Computed values

At the r2SCAN meta-GGA level, Co8NbTaW2 (space group P3m1) (uniaxially strained by -3% along [1-100]) shows a mean strain normal to the load axis of 0.878 %.

As measured, unstrained TlCl (Pm-3m) has a zone-centre TO phonon of 63.7 cm⁻¹ (single crystal, 298 K). At the MS2 level, rock-salt TlCl (space group Fm-3m) (+2% biaxial strain in the (110) plane) (remark: without LO-TO splitting) shows a highest Γ-point phonon frequency of 74 cm^-1.

At the HSE06 hybrid DFT level, Ba2SrTe4Y (space group P2/m) shows an atomic volume of 37.4 Å^3/atom.

At the DFT (PBEsol) level, CuPtZr4 (space group I422) (biaxially strained by +1% in the (100) plane) shows a calculated band-gap energy of 0.00 eV.

At the MEAM (force field) level, Co3FeMnNi3 (space group Cccm) (biaxially strained by +1% in the (001) plane) shows an atomic volume of 11.3 Å^3/atom.

At the HSE06 hybrid DFT level, Mg8SSe7 (space group P3m1) (biaxially strained by -3% in the (0001) plane) shows a lattice strain perpendicular to the (0001) planes of 2.726 %.

According to CHGNet 0.3.0 (machine-learned potential), Al5CoNi3Pt (space group I4mm) has an atomic volume of 12.5 Å^3/atom.

As measured, MnPtGe (P-62c) has a saturation moment per atom of 1.1 μB (powder, 1.8 K, SQUID magnetometry). At the r2SCAN meta-GGA level, MnPtGe (space group P63/mmc) shows a total magnetic moment per atom of 1.39 μB/atom.

According to DFT (PBEsol), AgF2H (space group R-3m) has a heat of formation of -1.27 eV atom⁻¹.

According to HSE06 hybrid DFT, BaMgAg2Ta2O8 (space group P-3) has a calculated lowest direct bandgap of 4.197 eV.

At the DFT (PBEsol) level, Ag3Gd3GeSi2 (space group P-62m) shows a total magnetic moment per atom of 2.35 μB/atom.

Experimentally, TaMoN (P4/nmm) has a volume of 12.34 Å³/atom (diffraction). According to PET-OMAD-S (machine-learned potential), TaMoN (space group P4/nmm) has an atomic volume of 12.1 Å^3/atom.

According to HSE06 hybrid DFT, LaMg2O6Ta (space group R-3) (external pressure of 2.5 GPa) has an optical absorption threshold at 10 per micron of 6.066 eV, an optical reflectance for 589 nm light of 10.51 %, a RI at 589 nm of 1.960, a k (589 nm) of 0.000, a RI at 193 nm of 2.976 and a k (193 nm) of 0.945.

At the MN12-SX level, RaPtCl6 (space group R-3m) (-0.75% biaxial strain in the (0001) plane) shows a calculated lowest direct bandgap of 3.271 eV and a median photon energy hν for optical transitions of 9.443 eV.

According to HSE06 hybrid DFT, CaAg2GeO4 (space group I222) (remark: doubtful) has a calculated band-gap energy of 0.89 eV.

At the DFT (PBEsol) level, Nd2Co2Al (space group Immm) (at 5 GPa) shows a total magnetic moment per atom of 1.19 μB/atom.

According to PET-OMat-S (machine-learned potential), Ba6SiGeO2 (space group I-42m) (+1.5% uniaxial strain along [110]) has an elastic strain energy of 1.089 meV/atom and a uniaxial stress (tension positive) of 0.719 GPa.

According to DFT (PBEsol), Ag2CdS2 (space group P21/c) has a ρ of 6.606 g cm⁻³, an average nearest-neighbour interatomic distance of 2.420 Å, a unit-cell parameter a of 4.075 Å and an average of the 2 shortest interatomic distances from the Cd site of 2.449 Å.

According to HISS+SOC, C12H8AgN5O3 (space group C2) has a calculated lowest direct bandgap of 4.029 eV.

According to HISS, LiSc2BiO6 (space group R3) (-2.25% biaxial strain in the (0001) plane, other dimensions held) has a calculated band-gap energy of 4.91 eV.

At the optB88-vdW level, MoNb2Se8W (space group Pmm2) (uniaxially strained by +2.25% along [100]) shows a DOS within ~0.4 eV of EF of 0.438 states/eV per atom, an elastic strain energy of 4.398 meV/atom and a uniaxial stress (tension positive) of 2.750 GPa.

According to WC, Co2Pd2Pt3 (space group C2/m) (ferromagnetic (010) sheets with alternating magnetization) has a DOS within ~0.4 eV of EF of 1.582 states/eV per atom and a largest atomic spin magnetic moment of 1.833 μB.

According to r2SCAN meta-GGA, 312 MAX phase C2Hf3Sn (using the Hf3GaC2 cell parameters) has an average nearest-neighbour interatomic distance of 2.360 Å and an average of the 12 shortest interatomic distances from the Sn site of 3.137 Å.

According to SG4, CuV2 (space group Fmmm) has a lowest zone-center optical phonon frequency (negative if imaginary) of 122.7 cm^-1.